First-principles data

| formula | space group | case | experimental value | theory | remark | volume [Å³ per atom] |
|---|---|---|---|---|---|---|
| Cs1 S2 Sc1 | No. 160 | - | - | HSE06 | - | 25.9 |
| Ni1 Rh5 | No. 123 | uniaxially strained by +1% along [001] | - | PBEsol | - | 13.1 |
| Mo1 N1 Zr2 | No. 71 | - | - | PBEsol | - | 16.2 |
| Ir5 V3 | No. 38 | - | - | HSE06 | - | 13.5 |
| TiN | P63/mmc | started as P63/mmc | TiN (Fm-3m): volume = 9.51 Å³/atom (diffraction) | GFN1-xTB (tight binding) | doubtful: it relaxed to a cell whose proportions differ from the given one's by over 8% | 10.3 |
| Cs2 Pb2 Se4 Sr1 | No. 12 | under biaxial strain of -0.5% in the (001) plane | - | r2SCAN+rVV10 | - | 35.6 |
| Cu2 Hg1 Pb1 Te4 | No. 121 | - | - | HSE06 | - | 31.2 |
| vacancy-ordered double perovskite cesium zirconium bromide | - | - | - | SCAN | - | 36.1 |
| C2 Ti1 V2 | No. 71 | - | - | LDA | - | 10.7 |
| Ba1 I6 Sn2 | No. 166 | - | - | r2SCAN+rVV10 | - | 44.0 |
| Hf1 O4 Zn2 | No. 65 | - | - | HSE06 | - | 12.0 |
| CdMgO2 | P63/mmc | - | - | MACE-MPA-0 (machine-learned potential) | - | 16.2 |
| Pd1 Rh2 Zn3 | No. 123 | at 4 GPa | - | PBEsol | - | 13.0 |
| ordered MgGeP<sub>1.5</sub>Sb<sub>0.5</sub> | No. 5 | - | - | r²SCAN | - | 24.1 |
| ordered Mg<sub>0.5</sub>Zn<sub>0.5</sub>SiP<sub>2</sub> | No. 82 | - | - | r²SCAN | - | 19.8 |
| ordered Rb<sub>0.5</sub>Cs<sub>0.5</sub>O<sub>3</sub> | No. 65 | - | - | vdW-DF3-opt2 | - | 19.2 |